DFT results

[DFT (r2SCAN)] rhombohedral N8 O2 Y2 Zr7 (R-3m, No. 166): ρ = 6.60 g/cc, atomisation energy per atom = 6.97 eV atom⁻¹, D(E_F) = 0.218 per eV per atom
[DFT (r2SCAN)] tetragonal scandium iron cobalt silicide (Sc2FeCo5Si2) (P4/mbm, No. 127): largest atomic magnetic moment = 3.10 μB, magnetization = 0.63 T, absolute DOS spin polarization at E_F = 100 %, magnetic energy difference ΔE = E_other − E_FM (lowest-energy other order) = 59 meV per magnetic atom
[DFT (r2SCAN)] triclinic Mn1 O28 Sn2 V8 W1 (P-1, No. 2): net spin moment = 0.00 μ_B/atom
[DFT (r2SCAN)] cubic intermetallic ScCu4Ag (F-43m, No. 216): incompressibility = 131 GPa
[r2SCAN+U] columbite-type nickel metavanadate: mean atomic volume = 9.8 Å³ per atom [lab value: NiV2O6 (P-1): volume = 10.88 Å³/atom (diffraction)]
[DFT (r2SCAN)] rhombohedral intermetallic Y12ScMg45 (R3m, No. 160): ρ = 2.53 g/cc, energy relative to the most stable decomposition products = 24 meV/atom, atomisation energy per atom = 2.31 eV atom⁻¹, D(E_F) = 0.64 per eV per atom
[r2SCAN+rVV10] YSbSi2As8Te6 (P3): mean atomic volume = 31.0 Å³ per atom
[r2SCAN+D4] GeSe (Pnnm), (110) surface: E_surf = 0.26 J m⁻²